YSc₂N₃ (space group P4/mmm), V_N⁰ (next to 4 Sc and 2 Y), 48 atoms/cell / PBEsol / mean radial shift ⟨Δr⟩ of the defect's first neighbours (negative if inward): 0.087 angstrom / largest host-atom relaxation distance: 0.105 angstrom
zinc-blende ZnO, (110) slab, film thickness 8.0 Å / HSE06@PBE / E_vac − E_CBM: 4.51 eV [lab value: ZnO (P63mc): electron affinity 4.2 eV (approximate)]
L12 AlFe3 (space group Pm-3m), (111) surface, 4.2 Å film / PBEsol / mean nearest-neighbour distance: 2.402 angstrom / film thickness t from the outermost nuclear positions: 2.648 angstrom / minimum distance between any two atoms: 2.343 angstrom
NaLiTaNbS₆ (space group R3) / PET-OMat-S (machine-learned potential) / arithmetic mean of the Voigt and Reuss shear moduli: 15.17 GPa / VRH-averaged elastic modulus E: 39.93 GPa / C11: 77.63 GPa / C12: 33.01 GPa / C13: 20.23 GPa / C33: 43.03 GPa
chalcopyrite-type ZnSiP₂, (110) slab, film thickness 7.6 Å / PBE / E_vac − E_CBM: 4.57 eV
InAl₅N₆ (space group C2/m) / PBE / cell parameter a: 12.98 angstrom / unit-cell parameter b: 2.962 angstrom / c-axis length: 5.959 angstrom / calculated density: 4.973 g/cm3 / mean nearest-neighbour distance: 2.019 angstrom / average distance between In and its 6 nearest neighbours: 2.209 angstrom
Ta₂VC₃ (space group Immm) / PET-MAD-S 1.6 (machine-learned potential) / mean atomic volume: 10.4 A^3/atom
Ba2CaMoO6 (space group Fm-3m), (110) surface, 5.9 Å film / PW91 (remark: doubtful: it includes the strain energy of another functional's geometry) / surface energy γ: 0.89 J/m²
delafossite CuInO2 (space group R-3m), (11-20) surface, 10.1 Å film / LDA (remark: doubtful: it includes the strain energy of another functional's geometry) / surface energy γ: 1.10 J/m²
SnGe (space group P6₃mc) / PET-MAD-S 1.6 (machine-learned potential) / arithmetic mean of the Voigt and Reuss shear moduli: 27.33 GPa / VRH-averaged elastic modulus E: 69.53 GPa / C11: 90.04 GPa / C12: 37.73 GPa / C13: 23.83 GPa / C33: 106.9 GPa
Ni / r²SCAN / density of states N(E) averaged over approximately EF ± 0.4 eV: 1.162 states/eV per atom / spin polarization around the Fermi energy: -76.61 % / highest spin magnetic moment among all atomic sites: 0.818 μ_B [lab value: ordered moment 0.6 μB (for Ni, reduced to saturation at 0 K)]
CdZnAl₄O₈ (space group C2/m) / MACE-MPA-0 (machine-learned potential) / arithmetic mean of the Voigt and Reuss shear moduli: 84.64 GPa / VRH-averaged elastic modulus E: 220.5 GPa / highest Γ-point phonon frequency of the simulation cell: 704.3 1/cm
fluorite CdF2 (space group Fm-3m), (111) surface, 6.2 Å film / HSE06@PBE / calculated lowest direct bandgap: 5.590 eV [lab value: bulk CdF2 (Fm-3m): smallest direct gap 8.7 eV]
HfTiO₄ (space group P2₁/m), V_Hf⁰, 24 atoms/cell / r²SCAN / mean radial shift ⟨Δr⟩ of the defect's first neighbours (negative if inward): 0.182 angstrom / largest host-atom relaxation distance: 0.611 angstrom
BiVC₂ (space group P3m1), sheet, 1L / PBE+D3(BJ) / density of states N(E) averaged over approximately EF ± 0.2 eV: 0.531 states/eV per atom
GaAlO₃ (space group R-3), (10-11) slab, film thickness 8.1 Å / HSE06@PBE / calculated energy gap: 4.36 eV [lab value: GaAlO3 (alloy, R-3c): band gap 6.45 eV (film, XPS energy-loss onset)]
In5GaP6 (space group P31m), (10-10) surface, 12.5 Å film / PBE / ionisation energy: 5.21 eV
NbW2 (space group Fmmm), (100) surface, 4.8 Å film / PBEsol / density of states N(E) averaged over approximately EF ± 0.2 eV: 1.387 states/eV per atom
SnSiO₄ (space group Cmmm), Ag_Si, 1-in-4 replacement / vdW-DF-cx (remark: doubtful: it includes the strain energy of another functional's geometry) / substitution energy E_sub: 8.81 eV
Ga₂Al₂SbAs₃ (space group Cm) / LDA (remark: doubtful: the gap is so narrow that the bands may be inverted) / electron effective mass m*: 0.04 m_0
In₆AlGaP₂Sb₆ (space group Imm2) / PET-MAD-S 1.6+D3(BJ) (machine-learned potential) / arithmetic mean of the Voigt and Reuss shear moduli: 22.95 GPa / VRH-averaged elastic modulus E: 59.77 GPa / highest Γ-point phonon frequency of the simulation cell: 323.4 1/cm / excess enthalpy over a mechanical mixture of Amm2 In₃GaPSb₃ and Amm2 In₃AlPSb₃: 0.454 meV/atom / Poisson's ratio from the Hill-averaged bulk and shear moduli: 0.302 / calculated Vickers hardness (empirical relation): 3.466 GPa
HfZrTiN₃ (space group P3m1), (11-20) slab, film thickness 4.7 Å / optB88-vdW / E_vac − EF: 3.52 eV
Cu₂NiSn (space group P2₁/m), (010) slab, film thickness 8.6 Å / AM05 / density of states N(E) averaged over approximately EF ± 0.2 eV: 0.479 states/eV per atom
zinc-blende AlP, (110) slab, film thickness 5.8 Å / MACE-MPA-0 (machine-learned potential) / surface energy γ: 0.84 J/m²